Computed values

Within r2SCAN+rVV10, PdNb2Se6 in C2/m, no. 12 (on the lattice of PdNb2S6) is found to have an average DOS within approximately ±0.2 eV of the Fermi level of 0.189 states/eV per atom.
orthorhombic silicon disulfide (-3% uniaxial strain along [100]) was studied in rVV10, where its lowest q = 0 optical phonon frequency ν_opt (minus sign if imaginary) equals 89.21 cm^-1.
MoNb2CN2 in I4/mmm, no. 139 was studied in r2SCAN meta-GGA, where its volume per atom equals 11 A^3/atom.
Within SCAN, Ca4ZnAl in P4/mmm, no. 123 (remark: doubtful: it includes the strain energy of another functional's geometry) is found to have a formation energy per atom of -0.2 eV atom⁻¹.
Within r2SCAN meta-GGA, ZrRu2Si2 in I4/mmm, no. 139 is found to have a D_calc of 7.482 g cm⁻³, a nearest-neighbor distance averaged over all atoms of 2.492 Å, a unit cell dimension a of 4.078 Å, a c of 9.328 Å and a mean distance between the ruthenium site and the 4 closest atoms of 2.340 Å.
CsCu3O2 in P-3m1, no. 164 was studied in RS-DDH, where its theoretical E_gap equals 3.3 eV.
Pt2CuAl in P4mm was studied in r2SCAN meta-GGA, where its product of resistivity and electron mean free path in the ab plane equals 10.41 10⁻¹⁶ Ω m² and its product of resistivity and electron mean free path along the c direction equals 37.16 10⁻¹⁶ Ω m².
Within r2SCAN meta-GGA, HgBeS2 in Cm is found to have a mean distance between the beryllium site and the 4 closest atoms of 2.146 Å.
Within MACE-MPA-0 (machine-learned potential), Cd3Mg3Se5Te in P3m1, no. 156 is found to have a lowest q = 0 optical phonon frequency ν_opt (minus sign if imaginary) of 22.98 cm^-1.
Within DFT-LDA, Al2InGaN4 in Amm2, no. 38 is found to have a lowest q = 0 optical phonon frequency ν_opt (minus sign if imaginary) of 112.5 cm^-1.
BaTiN2 in P4/nmm, no. 129 was studied in optPBE-vdW, where its volume per atom equals 16 A^3/atom.
Cd3Se2Te in P3m1, no. 156 (+1.5% biaxial strain in the (0001) plane) was studied in HSE06 hybrid DFT, where its volume per atom equals 32 A^3/atom.
Zr2GaSb3 in P-4m2, no. 115 (+2.4% shear strain between [100] and [001]) was studied in r2SCAN meta-GGA, where its average DOS within approximately ±0.2 eV of the Fermi level equals 0.339 states/eV per atom, its energy difference ΔE with respect to the unstrained lattice equals 2.264 meV per atom and its shear stress σ_s equals 1.342 GPa.
CoRu7 in Fm-3m, no. 225 was studied in r2SCAN meta-GGA, where its D_calc equals 12.08 g cm⁻³, its nearest-neighbor distance averaged over all atoms equals 2.651 Å, its unit cell dimension a equals 7.497 Å and its mean distance between the ruthenium site and the 12 closest atoms equals 2.651 Å.
NbBTe in R-3m, no. 166 was studied in SCAN+rVV10, where its formation energy per atom equals -0.6 eV atom⁻¹.
AuInS2 in R-3m, no. 166 (+2% uniaxial strain along [0001]) was studied in PET-MAD-S 1.6+D3(BJ) (machine-learned potential), where its volume per atom equals 23 A^3/atom.
Within DFT-LDA, BaSr2Pb3Se4S2 in C2, no. 5 is found to have a theoretical E_gap of 1.4 eV.
Ta2Al in I4/mmm was studied in r2SCAN+SOC, where its formation energy per atom equals -0.2 eV atom⁻¹. When Ta2Al (P42/mnm) is measured, the formation enthalpy is -34.2 kJ/mol (298 K, Knudsen effusion mass spectrometry).
Bi4Sb2S3 in P-3m1 (+2.25% biaxial strain in the (0001) plane) was studied in r2SCAN+D3(BJ), where its volume per atom equals 29 A^3/atom.
Within DFT (PBEsol), LaYCu2In6 in Amm2, no. 38 is found to have a lowest q = 0 optical phonon frequency ν_opt (minus sign if imaginary) of 19.20 cm^-1.
Within HSE06 hybrid DFT, Na2CaSbH in P4/mmm, no. 123 (remark: doubtful: it includes the strain energy of another functional's geometry) is found to have a formation energy per atom of -0.6 eV atom⁻¹.
Within PET-OMat-S+D3(BJ) (machine-learned potential), ZnP2 (zinc diphosphide) in Pna2_1, no. 33 (remark: without LO-TO splitting) is found to have a highest optical phonon frequency at Γ of 474 cm^-1.
Within DFT (PBEsol), ZrPtAl in P6_3/mmc, no. 194 is found to have a lowest q = 0 optical phonon frequency ν_opt (minus sign if imaginary) of 57.99 cm^-1.
Within DD-r2SCANH, ZnWO4 (zinc tungstate) in P2/c, no. 13 (-2.4% uniaxial strain along [001]) is found to have a theoretical smallest direct gap of 5.107 eV.
GaAl2N3 in Imm2, no. 44 (+1.5% uniaxial strain along [001], other dimensions held) was studied in DFT (PBEsol), where its lowest q = 0 optical phonon frequency ν_opt (minus sign if imaginary) equals 208.4 cm^-1, its average high-frequency dielectric constant equals 5.029 and its orientationally averaged refractive index in the long-wavelength limit equals 2.243. Measurements on GaAl2N3 (alloy, P63mc) find a refractive index of 2.211 (film, along c, prism coupling at 632.8 nm).
Within DFT (PBEsol), rock-salt ZrC in Fm-3m is found to have an average DOS within approximately ±0.2 eV of the Fermi level of 0.152 states/eV per atom, a mean Fermi speed of 5.632 10⁵ m/s, a Drude ħω_p (rms average over x, y and z) of 3.211 eV and a mean ρ_0 × λ over crystal directions of 30.50 10⁻¹⁶ Ω m².
Within DFT (PBEsol), TiRhAg in C2/c, no. 15 is found to have an average DOS within approximately ±0.2 eV of the Fermi level of 0.517 states/eV per atom, a Hill shear modulus of 41.86 GPa, a Young's modulus (Voigt–Reuss–Hill average) of 116.5 GPa, a VRH Poisson's ratio of 0.392, a polycrystalline longitudinal sound velocity of 4.987 km s⁻¹ and a speed of sound (shear waves, polycrystal) of 2.106 km s⁻¹.
HfTiNiW3 in R3m, no. 160 was studied in DFT (PBEsol), where its polycrystalline longitudinal sound velocity equals 4.759 km s⁻¹, its speed of sound (shear waves, polycrystal) equals 2.338 km s⁻¹ and its Θ_D (elastic) equals 308.6 K.
Within DFT-LDA, Ag2TeI6 in P-31m, no. 162 is found to have a theoretical E_gap of 0.7 eV.
TaNbAsP in Cm, no. 8 was studied in r2SCAN meta-GGA, where its mean separation ⟨d⟩ between niobium and its 6 closest neighbors equals 2.580 Å and its mean separation ⟨d⟩ between tantalum and its 6 closest neighbors equals 2.581 Å.
Within r2SCAN+D3(BJ)-ATM+SOC, Cs3Ag3Sb2 in R-3m, no. 166 is found to have a formation energy per atom of -0.4 eV atom⁻¹.
Within r2SCAN+D3(BJ), Nb2MoS6 in Cm, no. 8 is found to have a formation energy per atom of -1.2 eV atom⁻¹.